First-principles data

At the WC level, the PbSnS2 (100) surface (Pmmn, #59) (slab thickness = 8.2 Å) (remark: doubtful: it includes the strain energy of another functional's geometry) shows a γ_surf of 0.28 J m⁻².

At the rev-vdW-DF2 level, SnWMoS6 (Cm, #8) (remark: doubtful: it includes the strain energy of another functional's geometry) shows a formation energy per atom of -0.63 eV atom⁻¹.

At the DFT-r2SCAN level, an indium atom occupying a hafnium lattice site in Co2HfSi2 (I4/mmm, #139) (11.1% In doping) shows an a-axis length of 3.716 Å, a lattice parameter c of 9.525 Å, an average bond length at the dopant site (16 nearest neighbors) of 2.951 Å and a relative change in volume per atom of 0.656 %.

At the r2SCAN+D3(BJ) level, a selenium atom occupying a sulfur lattice site (site 2 of 7) in TiSn3S7Te (P3m1, #156) (substituted fraction x = 1/21) shows a ΔE_sub of 0.27 eV.

At the PBEsol+DMFT level, Sc3Zr3MnBiSb (P-6, #174) shows a calculated E_gap of 0.00 eV.

When undoped Bi4Si3O12 (I-43d) is measured, the optical gap is 4.35 eV (single crystal, transmission cut-off wavelength). At the DD-PBE0 level, a cadmium atom occupying a silicon lattice site in Bi4Si3O12 (I-43d, #220) (substituted fraction x = 1/6) shows a calculated max. energy gap near EF of 4.250 eV, a calculated highest occupied to lowest unoccupied eigenvalue gap of 0.980 eV, a total magnetic moment per cell of 2 μ_B and a largest local magnetic moment (spin contribution) of 0.165 μ_B.

According to DFT-HSE06, CsRbBi2O5 (P1) has a calculated E_gap of 2.23 eV.

At the DFT-PBEsol level, the (11-20) surface of Ti4Co3Pd (R-3m) (10.6 Å film) shows a work function φ of 4.11 eV.